Simulation summary

According to DFT-PBE, tetragonal Li₂PbNP (P4/mmm) (with the lattice vectors of Li₂PbNAs) has a B_0 of 50 GPa.
According to PET-OMAD-S (machine-learned potential), orthorhombic Pt₂TaSi (Pmc2₁) has a B_0 of 201 GPa.
At the DFT-PBE level, tetragonal LiSrN (P4₂/mmc) shows a B_0 of 55 GPa.
At the DFT-PBE level, CsCl-type cobalt aluminide shows a B_0 of 181 GPa. In the lab, it shows a bulk modulus of 162 GPa (CsCl type).
According to DFT (LDA), SnGeS2 (Pmc21) has a B_0 of 46 GPa.
According to PET-MAD-S 1.6+D3(BJ) (machine-learned potential), rocksalt strontium sulfide (Fm3̄m) has a B_0 of 55 GPa. Measurements on it find a bulk modulus of 58 GPa (powder).
According to DFT-PBEsol, orthorhombic In₃PAsSb (Imm2) has a B_0 of 53 GPa.
According to SevenNet-0 (machine-learned potential), wurtzite magnesium selenide (P6₃mc) has a B_0 of 47 GPa. Experimentally, MgSe (Fm-3m) has a bulk modulus of 62.8 GPa (powder, energy-dispersive X-ray diffraction under pressure).
At the PBEsol+SOC level, W (tungsten) shows a B_0 of 321 GPa. When it is measured, the bulk modulus is 324 GPa.
According to MACE-MPA-0 (machine-learned potential), LuGa2AlO6 (R3) has a B_0 of 177 GPa.
At the SevenNet-l3i5 (machine-learned potential) level, monoclinic ordered CdSe₀.₅Te₀.₅ (P2) shows a B_0 of 46 GPa.
According to PET-MAD-S 1.6 (machine-learned potential), trigonal Al₃P₂As (P3m1) has a B_0 of 75 GPa.